Simulation summary

Q: What does AM05 give for alpha-tin(II) sulfide?
A: The computed energy band gap is 0.66 eV.
Experimentally, it has a band gap of 1.11 eV (orthorhombic, single crystal, 77 K, indirect, optical absorption).

Task: estimate the r2SCANh result for Pb2VO8Se2Cl (space group P21, monoclinic).
Answer: computed energy band gap 2.36 eV
Experimentally, Pb2VO8Se2Cl (monoclinic) has a band gap of 2.41 eV.

Task: estimate the G₀W₀@r2SCAN result for AgGaTe2 (space group I-42d) (on the r2SCAN+rVV10 structure).
Answer: computed energy band gap 1.41 eV
As measured, AgGaTe2 (I-42d) has a band gap of 1.32 eV.

Task: estimate the r2SCAN0 result for Na2ZnSn2S6 (space group Fdd2).
Answer: computed energy band gap 3.86 eV
In experiments on it, the band gap is 2.71 eV (orthorhombic).

Q: What does DD-RSH-CAM with spin-orbit coupling give for NaSb (sodium antimonide) (space group P21/c, monoclinic) (on the r2SCAN+rVV10 structure)?
A: The computed energy band gap is 0.96 eV.
Experiment gives it a band gap of 0.82 eV.

Task: estimate the G₀W₀@HSE06 result for Cs2Ag2TiS4 (cesium silver titanium sulfide) (space group P42/mcm, tetragonal) (on the r2SCAN+rVV10 structure).
Answer: computed energy band gap 2.97 eV
Measurements on Cs2Ag2TiS4 (P42/mcm) find a band gap of 2.44 eV (optical absorption).

Task: estimate the HSE result for BaKB5O9 (space group P21/c, monoclinic).
Answer: computed energy band gap 6.68 eV

Task: estimate the B3LYP result for perovskite rubidium manganese trifluoride (space group Pm-3m, cubic).
Answer: computed energy band gap 5.55 eV

Q: What does BLYP give for Li2In2SiSe6 (space group Cc)?
A: The computed energy band gap is 1.36 eV.
As measured, it has an optical gap of 2.54 eV (at an unstated temperature).

Task: estimate the r2SCAN0 result for BaNd2Ti3O10 (barium neodymium titanium oxide) (space group P21/m, monoclinic) (remark: it relaxed far from the starting structure; 4f levels left out).
Answer: computed energy band gap 5.08 eV

Q: What does B3LYP give for CrF2 (chromium difluoride) (space group P21/c, monoclinic)?
A: The computed energy band gap is 4.10 eV.

Q: What does DD-RSH-CAM with spin-orbit coupling give for TlTaS3 (thallium tantalum sulfide) (space group Pnma, orthorhombic) (on the r2SCAN structure)?
A: The computed energy band gap is 1.16 eV.
When TlTaS3 (Pnma) is measured, the optical gap is 0.78 eV (at an unstated temperature).

Q: What does mTASK give for KPb2Cl5 (potassium lead chloride) (space group P21/c, monoclinic) (on the r2SCAN+rVV10 structure) (remark: it relaxed far from the starting structure)?
A: The computed energy band gap is 5.73 eV.
In the lab, it shows a band gap of 4.79 eV (monoclinic).

Q: What does optB86b-vdW give for CrLiGe2O6 (space group P21/c, monoclinic)?
A: The computed energy band gap is 1.85 eV.

Task: estimate the HSEsol result for zircon-type holmium orthovanadate (remark: 4f levels left out).
Answer: computed energy band gap 4.57 eV
Measurements on HoVO4 (I41/amd) find a band gap of 3.79 eV (optical absorption).

Q: What does PBE+D3 give for BaZnF4 (barium zinc fluoride) (space group Cmc21, orthorhombic)?
A: The computed energy band gap is 4.66 eV.

Task: estimate the PBE0 result for ICl (iodine chloride) (space group P21/c, monoclinic) (remark: it relaxed far from the starting structure).
Answer: computed energy band gap 3.82 eV

Q: What does G₀W₀@HSE06 give for Ga2Sn2S5 (space group Pna21) (on the r2SCAN structure)?
A: The computed energy band gap is 2.77 eV.
Experimentally, Ga2Sn2S5 (orthorhombic) has a band gap of 2.14 eV.

Q: What does HSE give for ZnCs2Ge3Te8 (space group P212121, orthorhombic) (on the r2SCAN+rVV10 structure)?
A: The computed energy band gap is 1.16 eV.
Experiment gives it a band gap of 1.07 eV (orthorhombic).

Q: What does r²SCAN give for orthorhombic indium vanadate?
A: The computed energy band gap is 3.55 eV.

Task: estimate the HSE result for Ga4Pb4GeS12 (space group P-421c, tetragonal).
Answer: computed energy band gap 3.20 eV
As measured, it has a band gap of 2.35 eV (tetragonal, approximate).

Q: What does r2SCANh give for MnPS3 (manganese phosphorus trisulfide) (space group C2/m, monoclinic) (on the r2SCAN+rVV10 structure)?
A: The computed energy band gap is 2.79 eV.
Experiment gives it a band gap of 3.0 eV.

Task: estimate the vdW-DF3-opt2 result for Pb5S2I6 (space group C2/m, monoclinic).
Answer: computed energy band gap 1.70 eV
In the lab, it shows an optical gap of 2.0 eV (single crystal, 298 K, approximate value, reflectance).

Task: estimate the r²SCAN result for α-manganese molybdate.
Answer: computed energy band gap 2.02 eV